Task: estimate the GGA-PBEsol result for lithium barium orthosilicate (space group #121) (in the Li₂BaGeO₄ lattice).
Answer: Θ_D (elastic) 401.6 K

Q: What does GGA-PBEsol give for HgPbMn2Te4 (space group C2/m) (on the lattice of HgPbZn2Te4)?
A: The net magnetic moment μ is 1.0 μB/atom.

Q: What does HSE06+D3 give for Ga2TeSe (space group P-3m1) (P-3m1 order with 0% unlike pairs)?
A: The average volume per atom is 28 Å^3/atom.

Task: estimate the PET-OMAD-S (machine-learned potential) result for PtSTe (space group #216).
Answer: average volume per atom 25 Å^3/atom

Q: What does r²SCAN give for Pb4SnSe2Te3 (space group Imm2)?
A: The formation energy per atom is -0.5 eV atom⁻¹.

Task: estimate the PBEsol+DMFT result for C54 RuAl₂ (under biaxial strain of -1% in the (001) plane).
Answer: max. long-lived d moment (PM state) 0.020 μB and maximum short-time (τ = 0) d-shell moment 1.399 μB

Q: What does GLLB-SC give for 1T-PtS2 (space group P-3m1) (+2% biaxial strain in the (10-10) plane) (remark: doubtful)?
A: The CBM effective mass is 0.33 m0.

Q: What does HSE give for Ga₂Al₅As₄Sb₃ (space group #160) (remark: doubtful: it includes the strain energy of another functional's geometry)?
A: The formation energy per atom is -0.4 eV atom⁻¹.

Task: estimate the BEEF-vdW result for CoNi₅ (space group #65).
Answer: calculated energy gap 0.0 eV

Q: What does CHGNet 0.3.0 (machine-learned potential) give for A15 V₃Au (space group #223) (+1% uniaxial deformation along [001])?
A: The strain energy per atom is 0.440 meV atom⁻¹ and the σ (uniaxial, tension positive) is 0.855 GPa.

Task: estimate the HSE result for AgCu₂AsTe₃S (space group #8) (remark: doubtful: it includes the strain energy of another functional's geometry).
Answer: formation energy per atom -0.1 eV atom⁻¹

Q: What does PET-OMAD-S (machine-learned potential) give for MoCr₄Al (space group #216) (+1.5% [110] uniaxial strain, lateral dimensions fixed)?
A: The strain energy per atom is 2.688 meV atom⁻¹ and the σ (uniaxial, tension positive) is 4.666 GPa.

Q: What does GGA-PBEsol give for Hf₆ZrTiP₂ (space group #123)?
A: The calculated energy gap is 0.0 eV.

Q: What does PET-OMat-S (machine-learned potential) give for FeAu₂In (space group #47) (+3% uniaxial deformation along [100])?
A: The average volume per atom is 18 Å^3/atom.

Task: estimate the HSE result for BaCaGeS₄ (space group #11).
Answer: calculated E_g^dir 3.688 eV

Task: estimate the LDA result for SiGe (space group #91).
Answer: average volume per atom 21 Å^3/atom

Task: estimate the r²SCAN result for Cr₂Mn (space group #12) (under biaxial strain of +1.5% in the (010) plane).
Answer: unit-cell parameter a 8.968 Å, b-axis length 2.774 Å, c-axis length 5.701 Å, ρ_calc 7.851 g cm⁻³, mean NN distance 2.423 Å and minimum first-shell distance around Cr 2.420 Å

Q: What does GGA-PBEsol give for Y₂ScGaN₄ (space group #47)?
A: The calculated E_g^dir is 0.395 eV.

Q: What does r2SCAN+rVV10 give for C₈H₈OSe₂ (space group #2) (at a pressure of 2 GPa)?
A: The directionally averaged hole effective mass (harmonic mean) is 2.052 m0.

Q: What does WC give for Li₃MoO₃Cl₃ (space group #146)?
A: The CBM effective mass is 3.38 m0.

Task: estimate the HSE result for delta-uranium trioxide.
Answer: calculated E_g^dir 3.651 eV
In experiments on UO3 (P21), the band gap is 2.17 eV (experimental value quoted from Idriss).

Q: What does HSE give for BaSrPbF₆ (space group #44) (+2% uniaxial deformation along [100])?
A: The unit-cell parameter a is 4.327 Å, the b-axis length is 5.963 Å, the c-axis length is 12.60 Å, the ρ_calc is 5.579 g cm⁻³, the mean NN distance is 2.536 Å and the minimum first-shell distance around Sr is 2.514 Å.

Task: estimate the r²SCAN result for FeCd₂Al₃Ga₃ (space group #189) (remark: doubtful).
Answer: formation energy per atom 0.1 eV atom⁻¹

Task: estimate the HSE result for LaFeO3 (space group R-3c) (spins 90° spiral).
Answer: net magnetic moment μ 0.0 μB/atom
Measurements on LaFeO3 (orthorhombic perovskite, Pnma) find a saturation moment per atom of 0.0088 μB (single crystal, in a saturating field, weak ferromagnetic moment of canted antiferromagnet, bulk).